We ran DFT-PBEsol on monoclinic Bi2AlS4Cl (space group C2/m) (under 1.5 GPa) (remark: doubtful: it relaxed to a cell whose proportions differ from the given one's by over 8%) and found that its directional harmonic mean hole mass ⟨1/mh*⟩⁻¹ is 0.675 mₑ.
We ran DFT-PBEsol on tetragonal Sc5CoGa4 (space group P4/mmm) and found that its unit-cell edge length a is 3.202 Å, its unit cell dimension c is 17.01 Å, its calculated density is 5.359 g cm⁻³, its average nearest-neighbor distance ⟨dNN⟩ is 2.816 Å, its minimum distance from Ga to its nearest neighbors is 2.853 Å and its maximum distance from Ga to its first-shell neighbors is 3.538 Å.
We ran AK13 on beta-SnSe (space group Cmcm) (-3% biaxial strain in the (001) plane) and found that its electron band mass is 0.20 mₑ.
We ran DFT (LDA) on tetragonal RbCuC2 (space group P4_2/mmc) (remark: doubtful: it relaxed to a cell whose proportions differ from the given one's by over 8%) and found that its C13 is 16.69 GPa, its C33 is 23.27 GPa, its C44 is 3.83 GPa and its Poisson's ratio νH in the Hill approximation is 0.313.
When tetragonal Nb5Te4 (space group I4/m) (uniaxial strain ε = +1% along [001]) is calculated with PET-OMat-S (machine-learned potential), the strain energy per atom is 0.287 meV per atom and the uniaxial stress (tension positive) is 0.411 GPa.
When orthorhombic HfZr2TiN2 (space group Amm2) is calculated with WC, the volume is 15 Å³/atom.
We ran r2SCAN+rVV10 on trigonal InScN2 (space group P-3m1) (lattice fixed to that of GaScN2) and found that its average nearest-neighbor distance ⟨dNN⟩ is 2.072 Å and its average distance from the In site to its 5 nearest neighbors is 2.137 Å.
When PtCoO2 delafossite (uniaxial strain ε = +3% along [0001]) is calculated with DFT-r2SCAN, the unit-cell edge length a is 2.804 Å, the unit cell dimension c is 18.36 Å, the calculated density is 11.40 g cm⁻³, the average nearest-neighbor distance ⟨dNN⟩ is 1.944 Å, the minimum distance from O to its nearest neighbors is 1.909 Å and the maximum distance from O to its first-shell neighbors is 2.048 Å. When unstrained PtCoO2 (delafossite, R-3m) is measured, a = 2.82, c = 17.8 Å.